Calculated properties

crystal; space group; system; method; remark; result; observed
AgCuF6(11-20) slab; #148; 7.9 Å thick; DFT-HSE06; -; "calculated Eg^dir 1.321 eV; maximum site-projected spin moment 0.066 μ_B"; -
BiInSb2Te6; #6; isolated sheet, 1-layer; DFT (LDA); -; calculated Eg^dir 0.828 eV; -
Cs2SrZn2S4(110) slab; #12; 11.8 Å thick; DFT-HSE06; -; calculated Eg^dir 3.525 eV; -
Sr4PbS5(110) slab; #87; 13.3 Å thick; DFT-PBEsol; -; calculated Eg^dir 2.400 eV; -
CsICl6(11-20) slab; #166; 5.0 Å thick; DFT (LDA); -; calculated Eg^dir 1.604 eV; -
InAl2B2As5(11-20) slab; #160; 3.8 Å thick; HISS; -; calculated Eg^dir 2.313 eV; -
yttrium trifluoride(0001) slab; #165; 6.9 Å thick; DFT-r2SCAN; -; calculated Eg^dir 8.098 eV; -
Mo5S3Se7; #8; isolated sheet, 1-layer; HSE06+D3(BJ); -; "calculated Eg^dir 1.977 eV; hole effective mass (harmonic mean over directions) 0.525 m_e"; -
ScSbO4(001) slab; #14; 13.2 Å thick; DFT-HSE06; -; calculated Eg^dir 3.869 eV; -
hafnia(101) slab; #137; 5.8 Å thick; DFT-HSE06; -; calculated Eg^dir 6.179 eV; bulk HfO2 (monoclinic, P21/c): smallest direct gap = 5.61 eV (powder, 300 K, diffuse reflectance)
MgZn2O3; C2221; -; DFT-HSE06; -; calculated Eg^dir 3.245 eV; MgZn2O3 (alloy, P63mc): band gap = 3.99 eV (film, optical transmission)
Na4SnSe4; P-421c; -; DFT-HSE06; -; calculated Eg^dir 2.490 eV; -
monoclinic gallium(II) telluride; -; -; r2SCAN+D3(BJ); -; calculated Eg^dir 1.320 eV; band gap = 1.8 eV (layered, 0 K)
Cd2OS(110) slab; #122; 5.8 Å thick; MS2; -; calculated Eg^dir 1.446 eV; -
wurtzite-stannite Ag2ZnGeS4(010) slab; -; 13.9 Å thick; HSE03; -; calculated Eg^dir 1.944 eV; bulk Ag2ZnGeS4 (tetragonal, I-42m): band gap = 2.5 eV
K3Sb2(110) slab; #15; 6.4 Å thick; sX-LDA; -; calculated Eg^dir 0.264 eV; -
Cs2BaI4(100) slab; #12; 13.4 Å thick; DFT-HSE06; -; calculated Eg^dir 4.702 eV; -
aluminium vanadate(110) slab; #63; 13.6 Å thick; DFT-PBEsol; -; calculated Eg^dir 1.359 eV; -
CuIn2AsSe2; I-4m2; (100) surface, 8.4 Å film; DFT-HSE06; -; calculated Eg^dir 0.836 eV; -
BiSb3Te6; Pm; -; PBE0@PBE; doubtful: the k-mesh, or the interpolation on it, may be too coarse; calculated Eg^dir 1.227 eV; BiSb3Te6 (alloy, R-3m): band gap = 0.17 eV (FTIR absorption edge)
BiAs3Se6; P21/m; (010) surface, 7.7 Å film; DFT (LDA); -; calculated Eg^dir 0.733 eV; -
Rb2HgGeSe4(100) slab; #82; 7.7 Å thick; DFT-HSE06; -; calculated Eg^dir 2.326 eV; -
La3AuS6(110) slab; #2; 3.6 Å thick; HISS+SOC; -; calculated Eg^dir 2.268 eV; -
Ca2SnTe3; #164; -; TASK; -; calculated Eg^dir 2.237 eV; -